Computed values

YInO3 (Pnma), -1.6% biaxial strain in the (010) plane by r²SCAN+D3(BJ) -> lowest optical phonon at the zone centre (negative if imaginary) 67.43 cm⁻¹, mean electronic relative permittivity 4.184, long-wavelength refractive index (mean over directions) 2.045
ZnCoRhTa (I-4m2, tetragonal) by PBEsol -> volume 13 Å³/atom
CaGaAlS4 (P4/nbm) by PET-MAD-S 1.6 (machine-learned potential) -> shear modulus (Hill average) 24.06 GPa, Young's modulus (Hill average) 60.55 GPa, elastic constant C11 61.14 GPa, elastic constant C12 30.14 GPa, elastic constant C13 18.84 GPa, elastic constant C33 129.4 GPa
Cu4CoNb (F-43m, cubic) by LDA -> volume 12 Å³/atom
Pt2CuZn (Pmmm) by LDA (remark: doubtful: it includes the strain energy of another functional's geometry) -> formation energy -0.3 eV/atom
CdSnPAs (R3m) by MACE-MPA-0 (machine-learned potential) -> volume 28 Å³/atom
InLaAgSr (P4mm, tetragonal) by r2SCAN (remark: doubtful) -> mean Fermi velocity 3.144 10⁵ m/s
Tl2Li2STe3 (C2, monoclinic) by r2SCAN -> theoretical smallest direct gap 0.926 eV
Al2Rh3Ba (P6/mmm, hexagonal) by r2SCAN -> density 7.573 g/cm³, mean distance to the nearest neighbour 2.645 Å, lattice constant a 5.888 Å, lattice constant c 3.652 Å, mean distance from the Al site to its 6 nearest neighbours 2.495 Å
In3Ga2As5 (Imm2) by PET-MAD-S 1.6 (machine-learned potential) -> lowest optical phonon at the zone centre (negative if imaginary) 49.95 cm⁻¹, mean lattice thermal conductivity at 300 K 14.83 W/(m K), mean lattice thermal conductivity at 300 K with a single isotope of each element 14.88 W/(m K)
GaZrGe2 (I4/mmm, tetragonal) by r2SCAN -> density 7.151 g/cm³, mean distance to the nearest neighbour 2.849 Å, lattice constant a 4.030 Å, lattice constant c 8.758 Å, mean distance from the Ge site to its 12 nearest neighbours 2.933 Å
Ca5Mg (P-62m) by PBEsol (remark: doubtful: the average over energy may be far from the value at the Fermi level itself, and can even change the other way) -> density of states within about 0.2 eV of the Fermi level 1.008 states/eV per atom
AgSrSb (P63/mmc, hexagonal) by SevenNet-0+D3(BJ) (machine-learned potential) -> formation energy -0.7 eV/atom
Pd2Ga3 (P-3m1) by HISS -> lowest optical phonon at the zone centre (negative if imaginary) 97.36 cm⁻¹
AgGeSiAs3 (P1) by optB86b-vdW -> theoretical band gap 0.0 eV
Nb4SiGeC2 (P-6m2, hexagonal) by PET-OMat-S (machine-learned potential) -> volume 14 Å³/atom
CoCd2MgO4 (R3m, rhombohedral) by r2SCAN (remark: not the ground state) -> density 5.551 g/cm³, mean distance to the nearest neighbour 2.035 Å, lattice constant a 3.368 Å, lattice constant c 33.99 Å, mean distance from the Co site to its 4 nearest neighbours 2.006 Å
ZnLaMg4 (P4/mmm, tetragonal) by HSE06 -> lowest optical phonon at the zone centre (negative if imaginary) 68.94 cm⁻¹
SnBaF6 (R-3m, rhombohedral), on the lattice of BaIrF6 by r2SCAN -> mean distance to the nearest neighbour 2.068 Å, mean distance from the Sn site to its 6 nearest neighbours 1.967 Å
Sr2CAs2ClBr (Cm, monoclinic) by LDA (remark: doubtful) -> mean electron effective mass 1.90 m_e
Mo2O3 (R-3c), +0.5% uniaxial strain along [11-20] by r²SCAN+SOC -> theoretical band gap 0.0 eV
In2Zn2MgSe6 (P1, triclinic), -1% biaxial strain in the (100) plane by HSE06 (remark: without LO-TO splitting) -> highest zone-center phonon frequency 315 cm-1
La2CuO4 (Cmce) by PBEsol -> density of states within about 0.4 eV of the Fermi level 0.154 states/eV per atom
Rh5Ag2 (I4/mmm, tetragonal), +1% uniaxial strain along [001] by AM05 -> theoretical band gap 0.0 eV
LaOBr (P4/nmm, tetragonal) by PBEsol -> theoretical band gap 3.6 eV; vs measured: band gap = 5.35 eV (powder, diffuse reflectance)
Mo4Rh3Pt (Fmm2) by PBEsol -> formation energy -0.3 eV/atom
Sc4SiSeS2 (P2/m, monoclinic) by rSCAN -> density of states within about 0.2 eV of the Fermi level 0.387 states/eV per atom
Ti4C5 (I4/m) by r2SCAN (remark: without LO-TO splitting) -> highest zone-center phonon frequency 615 cm-1
Ag2Ti (P4/nmm, tetragonal) by PBEsol -> bulk modulus 119 GPa
RbScO2 (I-42d) by PBEsol -> elastic constant C13 40.07 GPa, elastic constant C33 47.10 GPa, elastic constant C44 22.10 GPa, Poisson's ratio (Hill average) 0.335, longitudinal speed of sound in a polycrystal 4.516 km/s, transverse speed of sound in a polycrystal 2.248 km/s
MgThI2Br4 (C2/m) by rVV10 -> formation energy -1.7 eV/atom
GaAl2In3Sb6 (P31m, trigonal), +1.5% biaxial strain in the (0001) plane by LDA -> volume 32 Å³/atom